DFT results

| Crystal | Space group | System | lab value | Functional | Remark | Result |
|---|---|---|---|---|---|---|
| NbNi4Ga | C2/m | +2% biaxial strain in the (010) plane, other dimensions held | - | r²SCAN | without LO-TO splitting | highest-frequency Γ mode without LO–TO splitting 282 cm^-1 |
| Hf₂WPd | P4/mmm, tetragonal | - | - | rev-vdW-DF2 | - | ΔHf -0.44 eV atom⁻¹ |
| Ir₃Zn | I4/mmm, tetragonal | - | - | PET-OMat-S (machine-learned potential) | - | elastic stiffness c44 156.7 GPa; νH 0.302; longitudinal sound velocity vl (polycrystalline) 4.789 km/s; polycrystalline transverse sound velocity 2.552 km/s; ΘD (elastic) 349.4 K |
| ordered Cs₀.₇₅Rb₀.₂₅Te | Pm, monoclinic | - | - | r²SCAN | - | εs 8.3 |
| rock-salt CdSe | - | -1.2% biaxial strain in the (110) plane | - | MS2 | - | density of electronic states g(E) within roughly 0.2 eV on either side of the Fermi level 0.218 states/eV per atom; average electron speed at the Fermi level 3.484 10⁵ m/s; E(ε) − E(0) 2.541 meV/atom; average in-plane stress (tensile positive) -1.468 GPa |
| AgAuBr2Cl2 | P-1 | - | - | r2SCAN+D3(BJ) | - | electron effective mass m* 0.94 m0 |
| Ag₃Al₅ | Amm2, orthorhombic | - | - | MACE-MPA-0 (machine-learned potential) | - | ΔHf -0.03 eV atom⁻¹ |
| AgCNS | R3m, rhombohedral | +1.5% uniaxial strain along [1-100], other dimensions held | - | MACE-MPA-0 (machine-learned potential) | - | E(ε) − E(0) 0.366 meV/atom; σ (uniaxial, tension positive) 0.326 GPa |
| HfRuTe | F-43m, cubic | - | - | WC | doubtful: the gap is so narrow that the bands may be inverted | direction-averaged hole mass mh (harmonic mean) 0.281 m0 |
| LuCo₂Ge₂ | I4/mmm, tetragonal | -3% uniaxial strain along [001] | - | HSE | - | calculated band gap Eg 0.00 eV |
| HfMo₂C₂N | P3m1, trigonal | - | - | r²SCAN | - | density 10.11 g/cm^3; mean NN distance 2.146 angstrom; length of lattice vector a 3.206 angstrom; unit cell dimension c 7.536 angstrom; mean bond length between the Mo site and its 6 nearest neighbours 2.250 angstrom |
| LiHg₂BSe₄ | I-4, tetragonal | -1.5% biaxial strain in the (001) plane | - | PBE0 | - | volume 22.6 A^3/atom |
| ordered Hf₀.₇₅Ti₀.₂₅C | P4/mmm, tetragonal | - | - | r²SCAN | - | volume 12.0 A^3/atom |
| SrY₂Al₉ | R-3m, rhombohedral | - | - | r²SCAN | - | density 3.478 g/cm^3; mean NN distance 2.851 angstrom; length of lattice vector a 5.649 angstrom; unit cell dimension c 26.35 angstrom; mean bond length between the Sr site and its 20 nearest neighbours 3.515 angstrom |
| Sr₆Bi₃IBr₂ | C2/m, monoclinic | +4.5% biaxial strain in the (001) plane | - | r²SCAN | - | E(ε) − E(0) 21.43 meV/atom; average in-plane stress (tensile positive) 1.846 GPa |
| Bi₄Sb₂S₃ | P-3m1, trigonal | +2.25% biaxial strain in the (0001) plane, other dimensions held | - | HSE06+D3 | without LO-TO splitting | highest-frequency Γ mode without LO–TO splitting 218 cm^-1 |
| IrAg₇ | Fm-3m, cubic | +3% biaxial strain in the (001) plane | - | r²SCAN | - | density of electronic states g(E) within roughly 0.2 eV on either side of the Fermi level 0.356 states/eV per atom; E(ε) − E(0) 7.639 meV/atom; average in-plane stress (tensile positive) 2.136 GPa |
| Sr₂AuAs | Fm-3m, cubic | - | - | HSE | - | calculated band gap Eg 0.79 eV |
| Sc₃Ir₂Ag | Cmmm, orthorhombic | - | - | MACE-MPA-0 (machine-learned potential) | - | arithmetic mean of the Voigt and Reuss shear moduli 44.04 GPa; VRH Young's modulus 118.0 GPa; νH 0.340; longitudinal sound velocity vl (polycrystalline) 4.304 km/s; polycrystalline transverse sound velocity 2.118 km/s; ΘD (elastic) 271.8 K |
| Hf5Hg | P4/mmm | - | - | MACE-MPA-0 (machine-learned potential) | - | arithmetic mean of the Voigt and Reuss shear moduli 38.37 GPa; VRH Young's modulus 102.8 GPa; elastic stiffness c11 174.0 GPa; elastic stiffness c12 58.25 GPa; elastic stiffness c13 93.67 GPa; elastic stiffness c33 120.9 GPa |
| CoNi₃S₄ | P-43m, cubic | - | - | r²SCAN | - | density 4.588 g/cm^3; mean NN distance 2.187 angstrom; length of lattice vector a 5.085 angstrom; mean bond length between the Co site and its 4 nearest neighbours 2.182 angstrom |
| Ca2PdZn2 | C2/m | - | - | HSE | - | density of electronic states g(E) within roughly 0.4 eV on either side of the Fermi level 0.422 states/eV per atom |
| HfIrRhNi | Pmmm | - | - | SevenNet-l3i5 (machine-learned potential) | - | arithmetic mean of the Voigt and Reuss shear moduli 70.21 GPa; VRH Young's modulus 189.2 GPa; νH 0.348; longitudinal sound velocity vl (polycrystalline) 4.509 km/s; polycrystalline transverse sound velocity 2.179 km/s; ΘD (elastic) 296.0 K |
| white P | P-1, triclinic | at 0.5 GPa | P (orthorhombic A17 black phosphorus, Cmce) at ambient pressure: highest zone-centre phonon = 467 cm⁻¹ (Raman) | rVV10 | without LO-TO splitting | highest-frequency Γ mode without LO–TO splitting 582 cm^-1 |